DFT results

ZnSiCl$_6$ in No. 148
functional: HSE06 hybrid DFT
formation energy: -0.98 eV per atom

Ti2Cu3 in I4/mmm, -0.5% biaxial strain in the (001) plane
functional: HSE06 hybrid DFT
average DOS within approximately ±0.2 eV of the Fermi level: 0.382 states/eV per atom
spin polarization near E$_F$: -18.45 %

Ta2N in P-31m, -1.5% biaxial strain in the (0001) plane
functional: r2SCAN meta-GGA
remark: doubtful
ΔE vs. the undeformed cell: 9.089 meV atom⁻¹

A15 Mo3Si in Pm-3n, -4.5% uniaxial strain along [001]
functional: r2SCAN meta-GGA
cell volume per atom: 14.3 Å3/atom
lab value: unstrained Mo3Si (Pm-3n): volume 14.61 Å³/atom (diffraction)